Calculated properties

At the GGA-PBEsol level, PbSnSeTe (P4/mmm) (uniaxial strain ε = -2% along [110]) shows a volume of 30 A^3/atom.
According to PET-OMAD-S (machine-learned potential), ScAl5N6 (R3) (+1% isotropic strain within the (11-20) plane) has a volume of 11 A^3/atom.
According to GGA-PBEsol, Pb2SnS2Se (I4mm) (uniaxial strain ε = +0.5% along [100]) has a ΔE vs. the undeformed cell of 0.117 meV/atom and a σ (uniaxial, tension positive) of 0.302 GPa.
At the rVV10 level, ScNbGe2F6 (Amm2) (same cell size and shape as ScNbSn2F6) shows a mean distance to the closest neighbouring atom of 2.209 Å and an average Ge-site bond length (2 nearest neighbors) of 2.558 Å.
At the r²SCAN level, 3C-germanium carbide (remark: doubtful) shows a B_0 of 187 GPa.
According to GGA-PBE, ordered Ta0.5Nb0.5B (Amm2) (uniaxial strain ε = +3% along [100]) has a volume of 12 A^3/atom.
At the GGA-PBE level, LiCoO2 (lithium cobaltate) (P63mc) shows a ΔE_f of -1.5 eV/atom. When LiCoO2 (R-3m) is measured, the formation enthalpy is -679.6 kJ/mol (powder, 300 K).
According to PET-MAD-S 1.6 (machine-learned potential), Zr3W3Sb2 (R32) has a volume of 19 A^3/atom.
According to r²SCAN, ordered Hf0.5Zr0.5O2 (Pc) has an electron effective mass m* of 1.68 m_0.
At the HSE06 level, Al5P2As3 (I-4m2) (+1% uniaxial strain along [100]) shows a calculated energy gap of 2.1 eV.
At the MACE-MPA-0 (machine-learned potential) level, TaAs (I41md) (+0.5% biaxial strain in the (001) plane) shows a volume of 18 A^3/atom.
At the rev-vdW-DF2 level, TaW (Cmmm) shows a transverse acoustic velocity v_T in polycrystalline form of 2.116 km/s and a θ_D from elastic constants of 277.0 K.